BiIrO4 (001) [P2_1/c] (film thickness 3.7 Å) was studied in MACE-MPA-0 (machine-learned potential), where its surface formation energy equals 0.61 J/m^2. Within DFT (LDA), CSe2Ta2 [C2/m] is found to have a density of states within about 0.4 eV of the Fermi energy of 0.214 states/eV per atom. Within DFT-HSE06, Fe4O11Sr4 [Cmmm] (remark: not the ground state) is found to have a largest local spin magnetic moment μ_spin of 4.053 μ_B. Experiment gives Fe4O11Sr4 (Cmmm) an ordered moment of 3.55 μB (orthorhombic oxygen-vacancy-ordered perovskite, powder, for Fe, neutron diffraction). Fe3Ni2Pt4 [Imm2] was studied in DFT-PBEsol, where its average bond length from Ni to its 12 closest atoms equals 2.614 Å. HgAl2Ga2Sb4Te [Pm] was studied in DFT-PBEsol, where its energy relative to the composition-weighted average of HgGa4Sb4Te and HgAl4Sb4Te in their R3m forms equals 3.475 meV/atom. Within DFT-HSE06, Ag substituting for Zn in Sn3ZnZr5 [P6_3/mcm] (1/4 substitution) is found to have a density of states within about 0.4 eV of the Fermi energy of 0.580 states/eV per atom. Within DFT-PBEsol, a neutral vacancy on the S sublattice (site 2 of 2) in HgMgS2 [Pmc2_1] (32-site supercell) is found to have a calculated largest spacing between adjacent energy levels near the Fermi level of 1.698 eV and a calculated ε(lowest unoccupied) − ε(highest occupied) of 1.698 eV. Within HSE06+D3, AgGaP2Se6 [P-31c] is found to have a calculated direct gap Eg,dir of 1.560 eV. In experiments on AgGaP2Se6 (α, orthorhombic, Pbca), the band gap is 2.6 eV. Nb3Rh [Fm-3m] was studied in DFT-PBEsol, where its cell volume per atom equals 16.3 Å³/atom. When Nb3Rh (Pm-3n) is measured, the volume is 16.73 Å³/atom (diffraction). A neutral Ir vacancy (site 1 of 2) in MgIr3 [I4/mmm] (32-atom cell) was studied in HSEsol, where its density of states within about 0.4 eV of the Fermi energy equals 0.584 states/eV per atom. Within HSEsol, AlBaSi2Zn (100) [I-4m2] (film thickness 4.4 Å) is found to have a density of states within about 0.2 eV of the Fermi energy of 0.710 states/eV per atom. A neutral vacancy on the In sublattice (next to 1 Ga, 7 In and 5 Mg) in GaIn8Mg6 [R-3] (30-site supercell) was studied in DFT-PBEsol, where its average nearest-neighbor outward relaxation at the defect site equals -0.148 Å and its largest atomic shift in the host crystal equals 0.776 Å. In substituting for Al (next to 8 Al and 4 Cu) in Al7Cu [Cm] (1/42 substitution) was studied in DFT (LDA) (remark: doubtful: it includes the strain energy of another functional's geometry), where its substitution energy E_sub equals 0.63 eV. Within DFT-HSE06, Hf substituting for Nb (15-fold site) in Nb4Cu3 [Cmmm] (1 in 16) is found to have a substitution energy E_sub of -0.37 eV. Within DFT-HSE06, a neutral Mo-on-Ta antisite defect in MoN3Ta2 [P-6m2] (24-atom cell, chemical potentials of the pure elements) (remark: doubtful: it includes the strain energy of another functional's geometry) is found to have a formation energy E_f of 1.80 eV. Within DFT-PBEsol, As substituting for In (6-fold site) in In3Pd2 [P-3m1] (1/18 substitution) is found to have a substitution energy E_sub of 0.84 eV.